DFT results

formula  symmetry  case  experimental value  theory  remark  result
InSb3S6  Cmc21  -  -  r2SCAN+D3(BJ)  doubtful  electron effective mass 0.75 m_e
(100) RhCo2Ni surface  I4/mmm  3.6 Å slab  -  DFT-r2SCAN  doubtful: two programs disagree under PBEsol  density of states within about 0.2 eV of the Fermi level 0.784 states/eV per atom
Ir2Rh  I4/mmm  (100) surface, 6.7 Å film  -  DFT-r2SCAN  -  density of states within about 0.2 eV of the Fermi level 1.525 states/eV per atom
D019 MoIr3  -  Ti-on-Mo substitution, 1 out of 6  -  DFT-r2SCAN  -  substitution energy -2.05 eV
Ag5PdAl  P1  -  -  DFT-r2SCAN  -  mean distance from Pd to its 12 nearest neighbours 2.852 Å
Cd2Zn3Te5  R3m  neutral Cd vacancy (site 1 of 2), 40-atom cell, from the pure elements  -  AM05  doubtful: it includes the strain energy of another functional's geometry  formation energy 2.29 eV
(100) Fe2Ir surface  C2/m  4.2 Å slab  -  BEEF-vdW  -  magnetic moment 2.30 μB/atom
Mg5Ag6Al  C2/m  Mn-on-Mg substitution (site 3 of 3), 1 out of 10  -  DFT-r2SCAN  -  density of states within about 0.4 eV of the Fermi level 0.278 states/eV per atom; spin polarisation near the Fermi level -9.33 %; net spin moment of the cell 4.551 μB; largest spin moment on one atom 4.433 μB
CsAgCl3  I4/mmm  neutral C interstitial, 40 atoms/cell  -  DFT-r2SCAN  -  density of states within about 0.4 eV of the Fermi level 0.247 states/eV per atom
SrRhNiGa2  I-4m2  -  -  PET-OMat-S (machine-learned potential)  -  volume 19.1 Å³/atom
MgLa4Ru  F-43m  Mn-on-Ru substitution, 1 out of 4  -  DFT-r2SCAN  -  substitution energy 1.47 eV
Li2MgZnN2  R3m  neutral Li vacancy (site 1 of 2), 24-atom cell  -  DFT-r2SCAN  -  computed widest gap near the Fermi level 1.894 eV; computed gap between filled and empty levels 0.000 eV
MgHgSe2  Cm  -  -  HSE03  -  computed smallest direct gap 1.304 eV
Ir2Pt  P-3m1  (0001) surface, 6.7 Å film  -  r2SCAN+SOC  -  work function 5.60 eV
CuNbO3  P-1  (010) surface, 13.5 Å film  -  HISS  -  electron affinity 3.73 eV
RhPd  P3m1  -  -  DFT-r2SCAN  -  volume 14.3 Å³/atom
Be2Zn3SSe4  Cm  (010) surface, 3.8 Å film  -  WC  doubtful: it includes the strain energy of another functional's geometry  surface energy 0.47 J/m2
Y9ZrIn6  P1  pair in the middle configuration  -  DFT-r2SCAN  -  density of states within about 0.4 eV of the Fermi level 0.844 states/eV per atom; interaction energy of the pair (negative for attraction) 0.607 eV
ScCo6Ge4Si2  P6/mmm  (10-11) surface, 3.7 Å film  -  DFT-HSE06  -  work function 4.64 eV
SrWO4 (strontium tungstate)  Cmc21  (010) slab, 14.5 Å slab  -  DFT-r2SCAN  -  computed smallest direct gap 3.097 eV
Fe3Al2Si3  P-1  C-on-Si substitution (7-fold site), doped with 4.17% carbon  undoped Fe3Al2Si3 (P-1): band gap 0.18 eV (polycrystal, Arrhenius plot of resistivity)  DFT (LDA)  -  computed widest gap near the Fermi level 0.209 eV; computed gap between filled and empty levels 0.209 eV
(110) V4CrMn surface  P4/mmm  4.1 Å slab  -  DFT-PBEsol  -  density of states within about 0.2 eV of the Fermi level 1.658 states/eV per atom
SnGe4  Cm  neutral Ge vacancy (site 8 of 8), 30 atoms/cell  -  r2SCAN+rVV10  -  density of states within about 0.4 eV of the Fermi level 0.207 states/eV per atom
In2Ga5P7  Cm  Cd-on-In substitution (site 2 of 2), 1 out of 4  -  DFT-r2SCAN  -  lattice constant a 13.09 Å; lattice constant b 3.898 Å; lattice constant c 11.94 Å; mean distance from the doped site to its 4 nearest neighbours 2.538 Å; change in volume per atom -0.331 %
Y4Se3STe2  C2  -  -  DFT-r2SCAN  -  electron effective mass 0.41 m_e
Y4Zn3Ga  R-3m  -  -  PET-OMat-S (machine-learned potential)  -  elastic constant C44 30.66 GPa; highest zone-centre vibration of the computed cell 154.2 cm⁻¹; Poisson's ratio (Hill average) 0.250; longitudinal speed of sound in a polycrystal 4.301 km/s; transverse speed of sound in a polycrystal 2.482 km/s; elastic Debye temperature 288.9 K
(11-20) NbCu2 surface  P6/mmm  10.6 Å slab  -  DFT-r2SCAN  -  surface energy 2.40 J/m2
Mn5FePt2Ni8  P-1  -  -  PBEsol+DMFT  -  largest lasting moment of a d shell in the paramagnet 3.452 μB; largest instantaneous moment of a d shell 3.629 μB
Au2Cu  I4/mmm  -  -  DFT-HSE06  -  density of states within about 0.4 eV of the Fermi level 0.236 states/eV per atom
RbTlI2  R-3m  Pb-on-Tl substitution, 1 out of 7  -  DFT-r2SCAN  -  net spin moment of the cell 1 μB; largest spin moment on one atom 0.504 μB
β-magnesium molybdate  C2/m  In-on-Mo substitution (site 1 of 2), 1 out of 4  -  DFT-r2SCAN  doubtful: it includes the strain energy of another functional's geometry  substitution energy 9.60 eV
Nb5W3  Cmmm  -  -  DFT-PBEsol  -  volume 16.7 Å³/atom